First-principles data

- monoclinic AlNbO4 (001), 18.7 Å film: DFT-PBE ionization energy 6.84 eV
- Al5GaN6 (10-10) [P31m], 9.4 Å film: DFT (LDA) ionization energy 6.14 eV
- ordered MoTe1.5S0.5 [Cm], 2D form, 1 layer: rVV10 (remark: doubtful) ionization energy 5.33 eV
- ordered In0.5Al0.5P0.5As0.5 (11-20) [R3m], 4.1 Å film: DFT-PBE ionization energy 5.57 eV
- wurtzite CdS [P63mc], (10-10) surface, 10.7 Å film: DFT-PBEsol ionization energy 5.92 eV; vs measured: CdS (P63mc): ionisation energy 7.26 eV (photoemission)
- rutile O2Ti (100), 11.5 Å film: DFT-HSE06 ionization energy 8.68 eV; vs measured: O2Ti (P42/mnm): ionisation energy 7.67 eV (single crystal, (110) face, UPS work function plus XPS valence-band edge)
- Al2SeS, sheet: DFT (LDA) ionization energy 6.26 eV
- Al3SSe2, 2D form: SCAN ionization energy 6.13 eV
- InN [F-43m], (110) surface, 12.5 Å film: AM05 ionization energy 5.14 eV
- ordered Mg0.5Cd0.5Se (110) [I-42d], 12.7 Å film: PBE+D3 ionization energy 6.01 eV
- wurtzite GaN [P63mc], (10-10) surface, 5.6 Å film: PBE+D3 ionization energy 5.61 eV; vs measured: GaN (P63mc): ionisation energy 7.5 eV (p-type; sum of electron affinity and band gap)
- Be3S4Se2Zn3 (010) [Cm], 11.2 Å film: DFT-PBEsol ionization energy 6.19 eV